DFT results

Compound & Space group & System & Method & Result & experiment \\
\hline
NaLaSe2 & R-3m, #166 & - & r2SCAN+rVV10 & total magnetic moment per atom 0.0 μB per atom & - \\
Ba2ZrNb4O9 & P4/mmm & - & r2SCAN meta-GGA & average volume per atom 14 Å³/atom & - \\
MgTiO(PO4)F & P212121, #19 & - & DFT (PBEsol) & high-frequency relative permittivity 3.91; minimum optical phonon frequency at q = 0 95 cm^-1; highest Γ-point phonon frequency including LO–TO splitting 1089 cm^-1; static birefringence 1.80; lowest polar phonon frequency 119 cm^-1 & - \\
Na6SrSb2S9 & R-3, #148 & - & r2SCAN meta-GGA & total magnetic moment per atom 0.0 μB per atom & - \\
HfGeTe4 & P-3m1 & - & r2SCAN+rVV10 & average volume per atom 30 Å³/atom & HfGeTe4 (Cmc21): volume = 29.03 Å³/atom (290 K, diffraction) \\
AuSnSb & P63/mmc, #194 & - & r2SCAN, for the best-conducting or the mean polarisation & first plasmon energy Ep (best-conducting or mean polarisation) 14.19 eV & - \\
Ag3VO4 (silver orthovanadate) & P-43n, #218 & - & HSE06 hybrid DFT & theoretical Eg 2.1 eV & - \\
TiV2C & I4/mmm & wavelength: 450, thickness: 10 & DFT (PBE) & smallest principal value of ħω_p 4.05 eV; R at 450 nm 59 %; plasmonic FOM (−Re ε/Im ε) at 450 nm 0.00; CIE L* 75; a* (CIE 1976 L*a*b*) 4; CIELAB b* -9 & - \\